Calculated properties

Calculations on BaAg5 (space group P6/mmm) with DFT-r2SCAN yield a field gradient Vzz (Ba) of 10.2 ×10²¹ V/m², a field gradient's asymmetry (Ba) of 0.00, a quadrupole coupling size (Ba) of 58.4 MHz and a highest NQR line (Ba) of 29.2 MHz.
With DFT-r2SCAN, we obtain for Ba2Au3Ge5 (space group Ibam) an electrons per atom (filled shells, Ge 4p) of 3.0 and a band centre from the Fermi level (filled shells, Ge 4p) of -3.23 eV.
Calculations on Sc3P (space group Pnma, orthorhombic) with DFT-r2SCAN yield an interband ε2 (0.5 eV) of 44, an interband ε2 (0.75 eV) of 37, an interband ε2 (1 eV) of 36, an interband ε2 (1.25 eV) of 23, an interband ε2 (1.5 eV) of 23 and an interband ε2 (2 eV) of 14.
Calculations on Na2TiSi4O11·2H2O (space group P2_1/c, monoclinic) with DFT-r2SCAN yield a distance to the next valence band of 0.00 eV.
With DFT-r2SCAN, we obtain for BaAgIn2 (space group Cmcm, orthorhombic) an interband ε2 (3 eV) of 14 and an interband ε2 (5 eV) of 3.1.
Calculations on La3Au2Al4 (space group C2/m, monoclinic) with DFT-r2SCAN yield a states at the Fermi level per eV per atom of its element (La 5d) of 1.20, a states at the Fermi level per eV per atom of its element (La 4f) of 0.094, a states at the Fermi level per eV per atom of its element (Au 5d) of 0.11 and a states at the Fermi level per eV per atom of its element (Al 3p) of 0.49.
With r²SCAN with spin–orbit coupling, we obtain for Sr3Al2As4 (space group Pnnm, orthorhombic) a valence spin splitting of 0.00 meV, a valence spin splitting coefficient α of 0.00 eV Å, a conduction spin splitting of 0.00 meV and a conduction spin splitting coefficient α of 0.00 eV Å.
Calculations on Cs5SiP3 (space group Pnma) with r²SCAN+rVV10 yield a volume of 35.8 Å³/atom. Measurements on it find a volume of 36.51 Å³/atom (diffraction).